- CaMoF6 (R-3m): MS-B86bl (remark: doubtful: it includes the strain energy of another functional's geometry) formation energy -2.70 eV atom⁻¹
- ordered Cd0.6Hg0.4Se0.4Te0.6 (Cm): PBEsol (remark: doubtful: it relaxed to a cell whose proportions differ from the given one's by over 8%) cell volume per atom 32.0 Å^3/atom
- HgSiS (P3m1): PBEsol (remark: doubtful: it includes the strain energy of another functional's geometry) formation energy -0.07 eV atom⁻¹
- ScAgIn2 (Pm-3m): PBEsol cell volume per atom 20.6 Å^3/atom
- Ca2Ni4AgP3 (P-4m2): r²SCAN (remark: doubtful) DOS within ~0.2 eV of E_F 0.486 states/eV per atom
- FeNi3S4 (P-43m), +3% biaxial strain in the (001) plane: LDA DOS within ~0.2 eV of E_F 0.602 states/eV per atom, DOS spin polarization near E_F 40.11 %, highest spin moment of any atom 0.752 μ_B
- α-KrF2 (I4/mmm): rVV10 cell volume per atom 18.3 Å^3/atom
- Sn2BAs (Cmcm): SCAN+rVV10 (remark: doubtful: it includes the strain energy of another functional's geometry) formation energy 0.37 eV atom⁻¹
- Hf5Ti3Ta6 (Pm), on the lattice of Hf5Ti3Mo6: HSE12s DOS within ~0.4 eV of E_F 0.929 states/eV per atom
- C11H20N2O3 (P1): PET-OMAD-S+D3(BJ) (machine-learned potential) cell volume per atom 8.0 Å^3/atom; vs observed: volume = 8.64 Å³/atom (298 K, diffraction)
- Sr4PBr5 (C2/m): PET-MAD-S 1.6 (machine-learned potential) frequency of the lowest Γ-point optical mode (negative values denote imaginary frequencies) 34.67 cm⁻¹
- HfTe (I41md): revTPSS cell volume per atom 22.9 Å^3/atom
- Cu7Tl (Fm-3m): HSE06 incompressibility 111 GPa
- rubidium dibromoiodide (R-3m), +2.4% uniaxial strain along [0001], other dimensions held: r²SCAN m_e* 0.84 m₀
- MnRhNi6 (Fmmm): PBEsol+DMFT largest local d moment surviving at long times in the paramagnet 3.469 μ_B, largest instantaneous d-shell magnetic moment 3.648 μ_B
- Y2ScInO6 (R-3): MN15-L computed energy band gap 4.71 eV